Calculated properties

Experiment gives YAu (Pm-3m) a = 3.559 Å (diffraction).
Q: What does PBEsol give for B2 YAu (Pm-3m)?
A: The density is 10.61 g/cm³, the mean distance to the nearest neighbour is 3.074 Å, the lattice constant a is 3.550 Å and the mean distance from the Au site to its 8 nearest neighbours is 3.074 Å.

Q: What does PBE give for Co3BiO8 (R-3m)?
A: The density is 5.773 g/cm³, the mean distance to the nearest neighbour is 1.914 Å, the lattice constant a is 5.639 Å, the lattice constant c is 16.10 Å and the mean distance from the Co site to its 6 nearest neighbours is 1.886 Å.

Task: estimate the PBEsol result for Bi2InGaO6 (P-3m1).
Answer: density 7.841 g/cm³, mean distance to the nearest neighbour 2.216 Å, lattice constant a 3.610 Å, lattice constant c 13.11 Å and mean distance from the Bi site to its 5 nearest neighbours 2.251 Å

Task: estimate the PBEsol result for TaWMoN3 (P-6m2).
Answer: density 13.63 g/cm³, mean distance to the nearest neighbour 2.175 Å, lattice constant a 2.876 Å, lattice constant c 17.10 Å and mean distance from the N site to its 6 nearest neighbours 2.188 Å

Q: What does PBE give for Zr2GeSiO8 (R3m)?
A: The density is 2.284 g/cm³, the mean distance to the nearest neighbour is 1.735 Å, the lattice constant a is 5.949 Å, the lattice constant c is 29.25 Å and the mean distance from the Zr site to its 4 nearest neighbours is 1.955 Å.

Task: estimate the PBE+D3(BJ) result for ordered AlSb0.5P0.5 (P-6m2).
Answer: density 3.560 g/cm³, mean distance to the nearest neighbour 2.467 Å, lattice constant a 4.273 Å, lattice constant c 6.097 Å and mean distance from the Sb site to its 3 nearest neighbours 2.467 Å

Task: estimate the PBEsol result for Pb2HfZrO6 (Fm-3m).
Answer: density 9.228 g/cm³, mean distance to the nearest neighbour 2.228 Å, lattice constant a 8.250 Å and mean distance from the Zr site to its 6 nearest neighbours 2.072 Å

Q: What does PBEsol give for Al6As5Sb (Cm)?
A: The density is 3.811 g/cm³, the mean distance to the nearest neighbour is 2.473 Å, the lattice constant a is 21.11 Å, the lattice constant b is 4.068 Å, the lattice constant c is 6.679 Å and the β of the conventional cell is 90.01 °.

Q: What does r2SCAN give for SbPbS2 (P63/mmc)?
A: The density is 5.963 g/cm³, the mean distance to the nearest neighbour is 2.765 Å, the lattice constant a is 3.735 Å, the lattice constant c is 18.12 Å and the mean distance from the Sb site to its 6 nearest neighbours is 2.740 Å.

Q: What does PBE give for Y2SeTe2 (P-6m2)?
A: The density is 4.711 g/cm³, the mean distance to the nearest neighbour is 2.954 Å, the lattice constant a is 4.612 Å, the lattice constant c is 9.796 Å and the mean distance from the Se site to its 3 nearest neighbours is 2.663 Å.

Experiment gives Cs2NaAlF6 (Fm-3m) a = 8.628 Å (cubic elpasolite, high-pressure form).
Q: What does r2SCAN give for Cs2NaAlF6 (Fm-3m)?
A: The density is 4.511 g/cm³, the mean distance to the nearest neighbour is 2.142 Å, the lattice constant a is 8.585 Å and the mean distance from the Cs site to its 12 nearest neighbours is 3.051 Å.

Task: estimate the PBEsol result for Pb2ZrSnO6 (P4/mmm).
Answer: density 8.626 g/cm³, mean distance to the nearest neighbour 2.216 Å, lattice constant a 5.793 Å, lattice constant c 4.132 Å and mean distance from the Pb site to its 12 nearest neighbours 2.905 Å

When Mo (cubic, Im-3m) is measured, the density is 10.2 g/cm³.
Task: estimate the PBE result for hexagonal close-packed molybdenum.
Answer: density 9.872 g/cm³, mean distance to the nearest neighbour 2.759 Å, lattice constant a 2.759 Å, lattice constant c 4.896 Å and mean distance from the Mo site to its 12 nearest neighbours 2.840 Å

Task: estimate the PBE result for Sr2TiCrO6 (P4/mmm).
Answer: density 5.215 g/cm³, mean distance to the nearest neighbour 2.097 Å, lattice constant a 3.890 Å, lattice constant c 7.807 Å and mean distance from the Sr site to its 12 nearest neighbours 2.754 Å

Task: estimate the r2SCAN result for BePbCTe (I212121).
Answer: density 6.112 g/cm³, mean distance to the nearest neighbour 2.131 Å, lattice constant a 4.543 Å, lattice constant b 5.196 Å, lattice constant c 16.38 Å and mean distance from the Pb site to its 2 nearest neighbours 2.347 Å

Task: estimate the PBEsol result for NaBCl4 (Cmcm).
Answer: density 2.013 g/cm³, mean distance to the nearest neighbour 2.024 Å, lattice constant a 8.839 Å, lattice constant b 7.137 Å, lattice constant c 9.186 Å and mean distance from the Cl site to its first shell of neighbours 1.854 Å

Task: estimate the LDA result for InScSe3 (P63/mmc).
Answer: density 5.163 g/cm³, mean distance to the nearest neighbour 2.622 Å, lattice constant a 4.273 Å, lattice constant c 16.14 Å and mean distance from the Se site to its first shell of neighbours 2.695 Å

Task: estimate the PBE result for FeCo2Ni (P4/mmm).
Answer: density 8.712 g/cm³, mean distance to the nearest neighbour 2.493 Å, lattice constant a 3.525 Å, lattice constant c 3.564 Å and mean distance from the Co site to its 12 nearest neighbours 2.502 Å

Task: estimate the LDA result for MgZn2O3 (Cm) (ordered, space group Cm, 50% unlike pairs).
Answer: density 4.928 g/cm³, mean distance to the nearest neighbour 1.944 Å, lattice constant a 11.62 Å, lattice constant b 3.219 Å, lattice constant c 7.554 Å and β of the conventional cell 104.4 °

In experiments on MnO2 (pyrolusite, P42/mnm), the density is 5 g/cm³ (specific gravity).
Task: estimate the PBEsol result for MnO2 (Pa-3) (spins alternating (001) planes).
Answer: density 5.777 g/cm³ and mean distance to the nearest neighbour 1.887 Å

Task: estimate the PBEsol result for TaNb2P3 (C2).
Answer: density 8.194 g/cm³, mean distance to the nearest neighbour 2.515 Å, lattice constant a 4.692 Å, lattice constant b 11.28 Å, lattice constant c 7.412 Å and β of the conventional cell 108.3 °

Q: What does PBEsol give for Ni2ZnTi (Fm-3m)?
A: The density is 7.898 g/cm³, the mean distance to the nearest neighbour is 2.507 Å, the lattice constant a is 5.789 Å and the mean distance from the Ti site to its 8 nearest neighbours is 2.507 Å.

Q: What does PBE give for Sr2YInTe5 (Cmc21)?
A: The density is 5.376 g/cm³, the mean distance to the nearest neighbour is 3.012 Å, the lattice constant a is 4.475 Å, the lattice constant b is 20.09 Å, the lattice constant c is 13.98 Å and the mean distance from the Sr site to its 8 nearest neighbours is 3.538 Å.

Task: estimate the PBEsol result for ordered Zr0.5Ti0.5S2 (P2/c).
Answer: density 3.537 g/cm³, mean distance to the nearest neighbour 2.399 Å, lattice constant a 6.281 Å, lattice constant b 6.951 Å, lattice constant c 6.223 Å and β of the conventional cell 112.5 °